DFT results

Q: What does GW (G₀W₀@PBE) give for Ba₂SnTiO₆ [Fm3̄m, #225]?
A: The theoretical smallest direct gap is 4.880 eV.

Task: estimate the MS-PBEl result for ordered Ga₀.₂Al₀.₈P₀.₄Sb₀.₅As₀.₁ [C2, #5].
Answer: theoretical smallest direct gap 1.093 eV

Q: What does GGA-PBEsol give for melilite-type Ca₂ZnGe₂O₇?
A: The theoretical smallest direct gap is 2.920 eV.

Task: estimate the DSH result for C5H14ClN3 [P21/c] (at 4 GPa).
Answer: theoretical smallest direct gap 7.934 eV

Q: What does DFT-LDA give for IF₅ [Cmc2₁, #36] (under an applied pressure of 1 GPa)?
A: The theoretical smallest direct gap is 4.723 eV.

Task: estimate the HSE06+D3 result for TeAsI [P3m1, #156].
Answer: theoretical smallest direct gap 1.615 eV and hole mass (harmonic mean over directions) 0.535 m_e

Task: estimate the HSE06 hybrid DFT result for ordered Mg₀.₅Zn₀.₅Se [R3m, #160] (+2.4% biaxial strain in (101̄0), no Poisson relaxation).
Answer: theoretical smallest direct gap 2.420 eV, hole mass (harmonic mean over directions) 0.425 m_e, energy relative to the unstrained cell 10.84 meV/atom and mean in-plane stress, positive in tension 2.782 GPa

Task: estimate the HSE06 hybrid DFT result for CaLi₄As₂ [C2/m, #12] (keeping the CaLi₄P₂ lattice).
Answer: theoretical smallest direct gap 2.559 eV and hole mass (harmonic mean over directions) 0.343 m_e

Q: What does DFT-LDA give for ZnIn₄P₄S [R3m, #160]?
A: The theoretical smallest direct gap is 0.471 eV.

Task: estimate the DFT-LDA result for CdAl₄Sb₄Se [R3m, #160].
Answer: theoretical smallest direct gap 0.768 eV

Q: What does DD-RSH-CAM give for C₄H₁₂Ag₂N₄O₈Pt [P2₁/c, #14] (under an applied pressure of 0.5 GPa)?
A: The theoretical smallest direct gap is 5.192 eV.

Task: estimate the HSE06+D3 result for C2H12Ga2N2 [P21/c] (at 1.5 GPa).
Answer: theoretical smallest direct gap 6.002 eV

Q: What does HSE06 hybrid DFT give for In₂TiBr₂I₄ [C2/m, #12]?
A: The theoretical smallest direct gap is 1.783 eV and the hole mass (harmonic mean over directions) is 0.655 m_e.

Task: estimate the WC result for La₂AlLuO₆ [Pm, #6] ([001] axis strained uniaxially by -1%).
Answer: theoretical smallest direct gap 3.623 eV

Task: estimate the r2SCAN+SOC result for Li₃YAs₂ [P3̄m1, #164].
Answer: theoretical smallest direct gap 1.482 eV

Task: estimate the r2SCAN0 result for SrLiSb [P6₃/mmc, #194].
Answer: theoretical smallest direct gap 2.724 eV

Task: estimate the r2SCANh result for C₆F₆ [P2₁/c, #14].
Answer: theoretical smallest direct gap 4.550 eV

Q: What does DFT-LDA give for ordered Mg₀.₂₅Cd₀.₇₅Se₀.₂₅Te₀.₇₅ [P3m1, #156] ((0001) in-plane biaxial strain of -2.4%)?
A: The theoretical smallest direct gap is 0.358 eV.

Q: What does M06-HF give for RbAuI₄O₁₂ [C2, #5]?
A: The theoretical smallest direct gap is 10.08 eV.
As measured, it has a band gap of 2.5 eV.

Task: estimate the HSE06 hybrid DFT result for ZrRuCoGa [F-43m] (remark: doubtful).
Answer: theoretical smallest direct gap 0.426 eV

Task: estimate the HSE06 hybrid DFT result for ZnO [P3m1, #156] ([112̄0] axis strained uniaxially by -1.2%).
Answer: theoretical smallest direct gap 2.397 eV and median energy of the optical transitions 10.16 eV
Experiment gives unstrained ZnO (P63mc) a band gap of 3.37 eV (powder, 10 K, photoluminescence).

Q: What does GW (G₀W₀@PBEsol) give for LiNCO [R3̄, #148]?
A: The theoretical smallest direct gap is 8.177 eV.

Task: estimate the HSE06 hybrid DFT result for ordered Sc₀.₂₅In₀.₂₅Al₀.₅N [Cmmm, #65].
Answer: theoretical smallest direct gap 3.660 eV

Q: What does GGA-PBEsol give for Cu₃AgGa₂Al₂Te₈ [C2, #5] ((001) in-plane biaxial strain of +0.8%) (remark: doubtful: the gap is so narrow that the bands may be crossed or inverted)?
A: The theoretical smallest direct gap is 0.109 eV.

Task: estimate the HSE03 result for HfSe3 [Cmcm] (-1% biaxial strain in the (010) plane).
Answer: theoretical smallest direct gap 0.992 eV

Task: estimate the r2SCANh result for C₄H₂₀Cl₆Ir₂O₆ [P1̄, #2] ((001) in-plane biaxial strain of +1.6%).
Answer: theoretical smallest direct gap 3.445 eV

Task: estimate the rSCAN result for BaSrZr2O6 [Imm2] (-2% uniaxial strain along [100]).
Answer: theoretical smallest direct gap 4.082 eV

Q: What does HSE06 hybrid DFT give for In₂Hf₂O₇ [C2/m, #12]?
A: The theoretical smallest direct gap is 4.286 eV and the hole mass (harmonic mean over directions) is 1.986 m_e.

Q: What does DD-r2SCANH give for C₃I₃N₃ [R3̄c, #167]?
A: The theoretical smallest direct gap is 5.074 eV.

Task: estimate the r2SCAN+rVV10 result for C₆Cl₄S₄ [P2₁/c, #14].
Answer: theoretical smallest direct gap 1.179 eV

Task: estimate the DFT-LDA result for CdGeI4 [C2/m] (at 2 GPa).
Answer: theoretical smallest direct gap 2.014 eV

Q: What does HISS give for Mg₃La₂LuN₃O₃ [C2/m, #12]?
A: The theoretical smallest direct gap is 2.704 eV.